* Sc2S (P4/nmm), +1.5% biaxial strain in the (100) plane: r2SCAN lattice constant c 9.312 Å, density 3.231 g/cm³, mean distance to the nearest neighbour 2.559 Å, shortest distance from Sc to its first shell of neighbours 2.551 Å, longest distance from Sc to its first shell of neighbours 2.598 Å, strain normal to the (100) plane -1.121 %
* GeSi2 (I4_1/amd), +2% uniaxial deformation along [100]: r2SCAN lattice constant c 16.38 Å, density 3.373 g/cm³, mean distance to the nearest neighbour 2.380 Å, shortest distance from Si to its first shell of neighbours 2.361 Å, longest distance from Si to its first shell of neighbours 2.416 Å, mean transverse strain -0.369 %
* CsKWO2F4 (Cm), biaxially strained by +3% in the (001) plane: r2SCAN (remark: doubtful: two programs disagree under PBEsol) lattice constant c 4.923 Å, shortest distance from O to its first shell of neighbours 1.785 Å, strain normal to the (001) plane -1.074 %
* NiTe (R-3m), +2% uniaxial deformation along [1-100]: r2SCAN+D3(BJ) (remark: doubtful) lattice constant c 19.75 Å
* gamma-H4NBr (P4/nmm), -0.75% uniaxial deformation along [100]: HSE06+D3 lattice constant c 4.115 Å, density 2.426 g/cm³, mean distance to the nearest neighbour 1.253 Å, shortest distance from H to its first shell of neighbours 1.032 Å, longest distance from H to its first shell of neighbours 1.032 Å, mean transverse strain 0.218 % [lab value: unstrained H4NBr (cubic, Pm-3m): density = 2429 kg/m³ (298 K); unstrained H4NBr (γ (B25), P4/nmm): a = 5.71, c = 4.05 Å (173 K)]
* V2GaC (P6_3/mmc), +3.6% uniaxial deformation along [11-20]: r2SCAN lattice constant c 12.63 Å, density 6.346 g/cm³, mean distance to the nearest neighbour 2.172 Å, shortest distance from V to its first shell of neighbours 2.001 Å, longest distance from V to its first shell of neighbours 2.034 Å, mean transverse strain -0.791 % [lab value: unstrained V2GaC (MAX phase, P63/mmc): a = 2.93, c = 12.84 Å; unstrained V2GaC (P63/mmc): density = 6.39 g/cm³ (theoretical density from lattice parameters)]
* HgZn3Se2Te2 (R3m), -1% uniaxial deformation along [1-100]: r2SCAN lattice constant c 42.11 Å, density 6.200 g/cm³, mean distance to the nearest neighbour 2.547 Å, shortest distance from Se to its first shell of neighbours 2.449 Å, longest distance from Se to its first shell of neighbours 2.633 Å, mean transverse strain 0.309 %
* rutile-type IrO2, +1% uniaxial deformation along [100]: r2SCAN lattice constant c 3.160 Å, density 11.68 g/cm³, mean distance to the nearest neighbour 1.960 Å, shortest distance from Ir to its first shell of neighbours 1.960 Å, longest distance from Ir to its first shell of neighbours 1.994 Å, mean transverse strain -0.429 % [lab value: unstrained IrO2 (rutile, P42/mnm): a = 4.499, c = 3.146 Å; unstrained IrO2 (tetragonal, P42/mnm): density = 11.7 g/cm³ (298 K)]
* B4 ZnO, biaxially strained by -0.8% in the (10-10) plane: r2SCAN lattice constant c 5.189 Å, density 5.723 g/cm³, mean distance to the nearest neighbour 1.970 Å, shortest distance from O to its first shell of neighbours 1.970 Å, longest distance from O to its first shell of neighbours 1.979 Å, strain normal to the (10-10) plane 1.012 % [lab value: unstrained ZnO (P63mc): density = 5.606 g/cm³ (bulk); unstrained ZnO (wurtzite, P63mc): a = 3.24, c = 5.19 Å (varistor ceramic main phase, small amount of Co dissolved)]
* CuBi2CrO6 (C2/m): r2SCAN (remark: doubtful: two programs disagree under PBEsol) lattice constant c 5.189 Å
* alpha-V2O5 (Pmmn): r2SCAN+D3(BJ) (remark: doubtful) lattice constant c 4.272 Å [lab value: a = 3.545, b = 11.498, c = 4.345 Å (diffraction, on the paper's own axes)]
* SrPd4O8 (R-3m): r2SCAN (remark: doubtful: two programs disagree under PBEsol) lattice constant c 17.72 Å
* Ag3TiF7 (R3m), +2% uniaxial deformation along [11-20]: r2SCAN lattice constant c 9.669 Å, density 5.729 g/cm³, mean distance to the nearest neighbour 2.056 Å, shortest distance from F to its first shell of neighbours 1.914 Å, longest distance from F to its first shell of neighbours 1.979 Å, mean transverse strain -0.703 %
* Cd3HgS2Se2 (R3m), biaxially strained by +1% in the (10-10) plane: r2SCAN lattice constant c 42.10 Å, density 5.740 g/cm³, mean distance to the nearest neighbour 2.595 Å, shortest distance from Cd to its first shell of neighbours 2.553 Å, longest distance from Cd to its first shell of neighbours 2.671 Å, strain normal to the (10-10) plane -1.118 %
* BTe (P-3m1): r2SCAN+D3(BJ) (remark: doubtful: two programs disagree under rev-vdW-DF2) lattice constant c 7.635 Å
* ZrNi2P2 (I4/mmm), biaxially strained by -1% in the (100) plane: r2SCAN lattice constant c 9.364 Å, density 7.055 g/cm³, mean distance to the nearest neighbour 2.332 Å, shortest distance from Ni to its first shell of neighbours 2.207 Å, longest distance from Ni to its first shell of neighbours 2.227 Å, strain normal to the (100) plane 0.776 %
* Lu3ScB8 (P6/mmm), -1% biaxial strain in the (11-20) plane: r2SCAN lattice constant c 3.614 Å, density 8.515 g/cm³, mean distance to the nearest neighbour 2.076 Å, shortest distance from B to its first shell of neighbours 1.809 Å, longest distance from B to its first shell of neighbours 1.877 Å, strain normal to the (11-20) plane 0.244 %
* KMgPCl6 (P312), +2.4% biaxial strain in the (10-10) plane: r2SCAN lattice constant c 7.120 Å, density 2.015 g/cm³, mean distance to the nearest neighbour 2.483 Å, shortest distance from P to its first shell of neighbours 2.306 Å, longest distance from P to its first shell of neighbours 2.580 Å, strain normal to the (10-10) plane -1.758 %
* Hf3O (R-3c): r2SCAN (remark: doubtful: two programs disagree under PBEsol) lattice constant c 15.29 Å
* chalcopyrite ZnSiSb2, biaxially strained by +0.5% in the (100) plane: HSE06 lattice constant c 12.00 Å, density 5.043 g/cm³, mean distance to the nearest neighbour 2.608 Å, shortest distance from Zn to its first shell of neighbours 2.649 Å, longest distance from Zn to its first shell of neighbours 2.650 Å, strain normal to the (100) plane -0.449 %
* Au3Cu (I4/mmm), -2.4% biaxial strain in the (100) plane: r2SCAN lattice constant c 7.873 Å, density 16.93 g/cm³, mean distance to the nearest neighbour 2.752 Å, shortest distance from Au to its first shell of neighbours 2.732 Å, longest distance from Au to its first shell of neighbours 2.909 Å, strain normal to the (100) plane 4.306 %
* RbCO3 (R-3c), -1.2% biaxial strain in the (11-20) plane: r2SCAN lattice constant c 20.85 Å, density 2.426 g/cm³, mean distance to the nearest neighbour 1.589 Å, shortest distance from Rb to its first shell of neighbours 2.876 Å, longest distance from Rb to its first shell of neighbours 2.906 Å, strain normal to the (11-20) plane 1.171 %
* ZnN6 (C2), biaxially strained by -1.6% in the (001) plane: r2SCAN (remark: doubtful: two programs disagree under PBEsol) lattice constant c 7.282 Å
* Pb2SnSSe2 (P-3m1), -2% biaxial strain in the (10-10) plane: r2SCAN lattice constant c 10.29 Å, density 7.362 g/cm³, mean distance to the nearest neighbour 2.973 Å, shortest distance from Sn to its first shell of neighbours 2.983 Å, longest distance from Sn to its first shell of neighbours 3.008 Å, strain normal to the (10-10) plane 1.807 %